## FePd2Pt in Fmmm
r2SCAN results
lattice constant a: 5.468 angstrom
length of lattice vector b: 5.467 angstrom
cell length c: 7.761 angstrom
mass density: 13.28 g/cc
⟨d_NN⟩: 2.734 angstrom
average distance between Pt and its 12 nearest neighbours: 2.737 angstrom

## TiWVC3 in P3m1
r2SCAN results
lattice constant a: 3.022 angstrom
cell length c: 7.427 angstrom
mass density: 9.007 g/cc
⟨d_NN⟩: 2.130 angstrom
minimum first-shell distance around W: 2.157 angstrom
distance from W to its farthest first-shell neighbor: 2.163 angstrom

## Ti2CoGa3 in P4/mmm
r2SCAN results
lattice constant a: 2.842 angstrom
cell length c: 10.55 angstrom
mass density: 7.087 g/cc
⟨d_NN⟩: 2.619 angstrom
average distance between Ga and its 4 nearest neighbours: 2.578 angstrom

## ordered Mg0.2Zn0.8Se in I-4m2, -1.5% biaxial strain parallel to (001)
r2SCAN results
lattice constant a: 3.981 angstrom
cell length c: 29.18 angstrom
mass density: 4.889 g/cc
⟨d_NN⟩: 2.459 angstrom
minimum first-shell distance around Mg: 2.544 angstrom
distance from Mg to its farthest first-shell neighbor: 2.544 angstrom

## ordered Mg0.25Cd0.75Te in P-43m
HSE06 results
lattice constant a: 6.538 angstrom
mass density: 5.181 g/cc
⟨d_NN⟩: 2.816 angstrom
average distance between Cd and its 4 nearest neighbours: 2.841 angstrom

## Hf2RhCu3 in P4mm
r2SCAN results
lattice constant a: 3.322 angstrom
cell length c: 8.265 angstrom
mass density: 11.84 g/cc
⟨d_NN⟩: 2.683 angstrom
minimum first-shell distance around Cu: 2.653 angstrom
distance from Cu to its farthest first-shell neighbor: 2.858 angstrom

## CdSnSiO5 in C2/c, -0.8% strain applied along the [001] axis
r2SCAN results
lattice constant a: 6.746 angstrom
length of lattice vector b: 8.733 angstrom
cell length c: 7.212 angstrom
mass density: 5.806 g/cc
⟨d_NN⟩: 1.784 angstrom
minimum first-shell distance around Cd: 2.138 angstrom

## chalcopyrite CdGeP2 in I-42d
r2SCAN results
lattice constant a: 5.761 angstrom
cell length c: 10.83 angstrom
mass density: 4.564 g/cc
⟨d_NN⟩: 2.393 angstrom
observed: a = 5.741, c = 10.775 Å, density 4.48 g/cm³ (chalcopyrite)

## GeTe2 in Pbcn
r2SCAN results
lattice constant a: 6.085 angstrom
length of lattice vector b: 7.721 angstrom
cell length c: 7.935 angstrom
mass density: 5.841 g/cc
⟨d_NN⟩: 2.848 angstrom
average distance between Ge and its 6 nearest neighbours: 3.026 angstrom

## MgTe in Fm-3m, at 0.5 GPa
r2SCAN results
lattice constant a: 5.925 angstrom
mass density: 4.851 g/cc
⟨d_NN⟩: 2.963 angstrom
minimum first-shell distance around Mg: 2.963 angstrom
distance from Mg to its farthest first-shell neighbor: 2.963 angstrom
(V − V_0)/V_0: -0.952 %
observed: MgTe (wurtzite, P63mc) at ambient pressure: density 3.85 g/cm³

## Au2CrO2 in P-3m1, +1% biaxial strain parallel to (0001)
r2SCAN results
lattice constant a: 2.956 angstrom
cell length c: 8.756 angstrom
mass density: 11.98 g/cc
⟨d_NN⟩: 2.084 angstrom
minimum first-shell distance around O: 1.968 angstrom
distance from O to its farthest first-shell neighbor: 1.968 angstrom

## TiFeIrGa in F-43m
r2SCAN results
lattice constant a: 5.956 angstrom
mass density: 11.50 g/cc
⟨d_NN⟩: 2.579 angstrom
average distance between Ga and its 8 nearest neighbours: 2.579 angstrom

## Hf3TiIn in Imm2, +1% uniaxial strain along [100]
r2SCAN results
lattice constant a: 3.290 angstrom
length of lattice vector b: 4.081 angstrom
cell length c: 15.75 angstrom
mass density: 10.96 g/cc
⟨d_NN⟩: 2.997 angstrom
minimum first-shell distance around In: 3.072 angstrom

## SrYAl4 in F-43m
r2SCAN results
lattice constant a: 8.037 angstrom
mass density: 3.639 g/cc
⟨d_NN⟩: 2.998 angstrom
minimum first-shell distance around Al: 2.830 angstrom
distance from Al to its farthest first-shell neighbor: 2.853 angstrom

## AsAt3 in R-3
HSE06+D3 results
lattice constant a: 7.419 angstrom
cell length c: 21.57 angstrom
mass density: 6.833 g/cc
⟨d_NN⟩: 2.721 angstrom
minimum first-shell distance around At: 2.721 angstrom
distance from At to its farthest first-shell neighbor: 3.377 angstrom

## InGa5B2Sb8 in R3m
r2SCAN results
lattice constant a: 4.223 angstrom
cell length c: 83.51 angstrom
mass density: 5.636 g/cc
⟨d_NN⟩: 2.529 angstrom
minimum first-shell distance around Ga: 2.611 angstrom
distance from Ga to its farthest first-shell neighbor: 2.646 angstrom

## Cu2CdSiSeTe3 in Cm
HSE06 results
lattice constant a: 8.548 angstrom
length of lattice vector b: 8.605 angstrom
cell length c: 7.183 angstrom
mass density: 5.646 g/cc
⟨d_NN⟩: 2.482 angstrom
lattice angle β of the conventional cell: 125.7 deg

## SnBi4S7 in P-3m1, +1.2% strain applied along the [11-20] axis
r2SCAN+rVV10 results
lattice constant a: 4.029 angstrom
cell length c: 21.97 angstrom
mass density: 6.293 g/cc
⟨d_NN⟩: 2.781 angstrom
minimum first-shell distance around S: 2.719 angstrom
distance from S to its farthest first-shell neighbor: 2.995 angstrom

## CaLa2InS in P4/mmm
r2SCAN results
lattice constant a: 5.544 angstrom
cell length c: 5.277 angstrom
mass density: 4.758 g/cc
⟨d_NN⟩: 2.930 angstrom
average distance between S and its 6 nearest neighbours: 2.728 angstrom

## BaCaIr2N2 in P-4m2
r2SCAN results
lattice constant a: 3.747 angstrom
cell length c: 7.943 angstrom
mass density: 8.784 g/cc
⟨d_NN⟩: 2.161 angstrom

## Al3As2Sb in Pmn2_1
r2SCAN results
lattice constant a: 4.133 angstrom
length of lattice vector b: 12.44 angstrom
cell length c: 5.818 angstrom
mass density: 3.914 g/cc
⟨d_NN⟩: 2.490 angstrom

## Ag2CdGeS3Se in Cm
HSE06 results
lattice constant a: 8.098 angstrom
length of lattice vector b: 7.987 angstrom
cell length c: 7.170 angstrom
mass density: 4.972 g/cc
⟨d_NN⟩: 2.374 angstrom
lattice angle β of the conventional cell: 123.9 deg

## Cs3TaS2Se2 in Fmm2, -2% biaxial strain in the (001) plane
HSE06 results
lattice constant a: 10.56 angstrom
length of lattice vector b: 13.13 angstrom
cell length c: 9.001 angstrom
mass density: 4.269 g/cc
⟨d_NN⟩: 2.746 angstrom
minimum first-shell distance around S: 2.251 angstrom

## beta-BeO
r2SCAN results
lattice constant a: 4.612 angstrom
cell length c: 2.686 angstrom
mass density: 2.908 g/cc
⟨d_NN⟩: 1.614 angstrom
minimum nearest-neighbour distance for Be: 1.614 angstrom
observed: a = 4.75, c = 2.74 Å (β), density 2.69 g/cm³ (beta, tetragonal)

## Cu2HgGeSe2Te2 in Fmm2, -1.6% biaxial strain parallel to (010)
r2SCAN results
lattice constant a: 8.343 angstrom
length of lattice vector b: 8.621 angstrom
cell length c: 11.31 angstrom
mass density: 6.644 g/cc
⟨d_NN⟩: 2.488 angstrom
minimum first-shell distance around Te: 2.535 angstrom

## PtAu2 in C2/m, -2.4% uniaxial strain along [100]
r2SCAN results
lattice constant a: 8.855 angstrom
length of lattice vector b: 4.135 angstrom
cell length c: 5.689 angstrom
mass density: 19.51 g/cc
⟨d_NN⟩: 2.825 angstrom
minimum first-shell distance around Au: 2.819 angstrom

## ScGaAl2N4 in P3m1
r2SCAN results
lattice constant a: 3.217 angstrom
cell length c: 10.40 angstrom
mass density: 4.003 g/cc
⟨d_NN⟩: 1.931 angstrom
minimum first-shell distance around N: 1.895 angstrom
distance from N to its farthest first-shell neighbor: 2.159 angstrom

## WTiSi2 in P2_1/m
r2SCAN results
lattice constant a: 4.825 angstrom
length of lattice vector b: 4.028 angstrom
cell length c: 5.918 angstrom
mass density: 8.315 g/cc
⟨d_NN⟩: 2.518 angstrom
lattice angle β of the conventional cell: 91.45 deg

## BiNbO4 in C2/c
HSE06 results
lattice constant a: 7.140 angstrom
length of lattice vector b: 11.24 angstrom
cell length c: 5.080 angstrom
mass density: 7.745 g/cc
⟨d_NN⟩: 1.966 angstrom
lattice angle β of the conventional cell: 129.7 deg
observed: BiNbO4 (phase not stated): density 7.297 g/cm³ (from XRD lattice parameters)

## InTaO4 in C2/m, -0.75% strain applied along the [010] axis
r2SCAN results
lattice constant a: 13.31 angstrom
length of lattice vector b: 3.860 angstrom
cell length c: 6.957 angstrom
mass density: 7.012 g/cc
⟨d_NN⟩: 1.942 angstrom
minimum first-shell distance around Ta: 1.814 angstrom

## Sr6AsN in C2/m, -2% strain applied along the [100] axis
r2SCAN results
lattice constant a: 7.222 angstrom
length of lattice vector b: 13.06 angstrom
cell length c: 7.082 angstrom
mass density: 3.197 g/cc
⟨d_NN⟩: 2.712 angstrom
minimum first-shell distance around N: 2.642 angstrom

## HgIn4Sb4S in R3m
PBEsol results
lattice constant a: 4.558 angstrom
cell length c: 54.91 angstrom
mass density: 5.946 g/cc
⟨d_NN⟩: 2.727 angstrom